Simulation summary

[r²SCAN+rVV10] TaWSe2Te2 (space group P-6m2): energy of formation = -0.4 eV per atom
[MACE-MPA-0 (machine-learned potential)] Y6Sb3TeSe2 (space group C2/m): transverse speed of sound in a polycrystal = 2.443 km/s, elastic Debye temperature = 266.1 K
[r²SCAN+D3(BJ)] quartz (silica) (space group P3_221): volume = 12 Å³ per atom [lab value: volume 12.57 Å³/atom (diffraction)]
[PET-OMAD-S (machine-learned potential)] In2Al2As3Bi (space group Amm2): volume = 28 Å³ per atom
[PBEsol] V9Ti2Re (space group Cmmm): lowest optical phonon at the zone centre (negative if imaginary) = 135.3 cm⁻¹
[PBEsol] Cs2KNaOI2 (space group Immm), -2.4% (001) biaxial strain: volume = 35 Å³ per atom
[r2SCAN] Pb2Sn3HgSe6 (space group Cm) (remark: without LO-TO splitting): top optical phonon = 175 cm⁻¹
[r²SCAN+rVV10] NbTiB4 (space group P6/mmm): volume = 9 Å³ per atom
[MACE-MPA-0 (machine-learned potential)] AlLaSn (space group P4/nmm): shear modulus (Hill average) = 10.17 GPa, Young's modulus (Hill average) = 28.71 GPa, elastic constant C11 = 52.70 GPa, elastic constant C12 = 46.44 GPa, elastic constant C13 = 55.97 GPa, elastic constant C33 = 116.3 GPa
[SG4] Sc2PSe (space group C2/m): theoretical band gap = 0.0 eV
[HSE06] ordered Cd0.4Hg0.2Zn0.4S (space group R3m): volume = 23 Å³ per atom
[r2SCAN] RuGe2 (space group C2/m), under 10 GPa: longest distance from Ru to its first shell of neighbours = 3.019 Å, change in volume = -5.441 %
[OFR2] BaY2Se3 (space group P-3m1), constrained to the BaLa2Se3 lattice: density of states within about 0.2 eV of the Fermi level = 0.490 states/eV per atom
[r²SCAN+D3(BJ)] mercuric fluoride (space group Pnma): theoretical smallest direct gap = 1.393 eV
[PBEsol] MgCd3ZnTe5 (space group R3m): mean electron mass = 0.08 electron masses
[PBEsol] CaZrBi2 (space group R-3m), uniaxially strained by +1.2% along [1-100]: volume = 29 Å³ per atom